First-principles data

## Mn2Pd4InSn [R-3m], no spin
DFT (r2SCAN) results
theoretical band gap: 0.0 eV

## Zn6STe5 [No. 156], ε_biax = -3% in the (10-10) plane
GW (G₀W₀@PBEsol) results
theoretical band gap: 1.3 eV

## D022 NbPd3 [No. 139], under 4 GPa pressure
DFT (r2SCAN) results
theoretical band gap: 0.0 eV

## Hg4Se2STe [I-42m]
DFT (r2SCAN) results
theoretical band gap: 0.0 eV

## Hf4VC2N3 [No. 107]
hybrid DFT (HSE06) results
theoretical band gap: 0.0 eV

## Fe2CoPt2Ni3 [No. 47], under 8 GPa pressure
DFT (r2SCAN) results
theoretical band gap: 0.0 eV

## Si2C3 [No. 44], under 3 GPa pressure
r²SCAN+rVV10 results
theoretical band gap: 0.0 eV

## Mg3CdPbSeTe4 [Cm], on the lattice of Mg3CdHgSeTe4
DD-RSH-CAM results
theoretical band gap: 2.3 eV

## C16H11BrO [No. 14], under 1.5 GPa pressure
HSE06+D3 results
theoretical band gap: 2.6 eV

## Hf2MoTiO8 [No. 21]
PBEsol+DMFT results
theoretical band gap: 0.0 eV

## Bi2RuFeO6 [No. 8]
BLYP results
theoretical band gap: 0.0 eV

## HgGeTeO6 [P312]
hybrid DFT (HSE06) results
theoretical band gap: 2.3 eV

## RuCo2IrRh2Al6 [No. 25]
HSEsol results
theoretical band gap: 0.0 eV

## GdSF [P4/nmm]
hybrid DFT (HSE06) results
theoretical band gap: 1.8 eV
experiment: band gap = 2.53 eV (optical absorption edge)

## Y2CoCuO6 [No. 148]
BEEF-vdW results
remark: doubtful
theoretical band gap: 0.2 eV

## C22H12S2 [No. 4]
HSE06+D3(BJ) results
theoretical band gap: 2.1 eV

## HgZnSe2 [Cm], +1.5% uniaxial strain along [11-20], other dimensions held
hybrid DFT (HSE06) results
theoretical band gap: 0.7 eV

## chalcopyrite AgInS2 [I-42d], -1.5% uniaxial strain along [110]
hybrid DFT (HSE06) results
theoretical band gap: 1.6 eV
experiment: unstrained AgInS2 (chalcopyrite, I-42d): band gap = 1.91 eV (300 K, direct, unpolarised light, photoconductivity)

## AlRhCu2Ni2 [No. 44]
revTPSS results
theoretical band gap: 0.0 eV

## nickel titanate [No. 155]
mBEEF results
remark: not the ground state
theoretical band gap: 1.5 eV

## MgAg2SiTeSe3 [Cm]
hybrid DFT (HSE06) results
theoretical band gap: 1.6 eV

## CaZn2O3 [No. 71], under 20 GPa pressure
hybrid DFT (HSE06) results
theoretical band gap: 3.3 eV

## strontium gallium tantalate [No. 87]
WC results
theoretical band gap: 4.1 eV

## silicon tetrabromide [No. 15], under 8 GPa pressure
DFT (LDA) results
theoretical band gap: 3.4 eV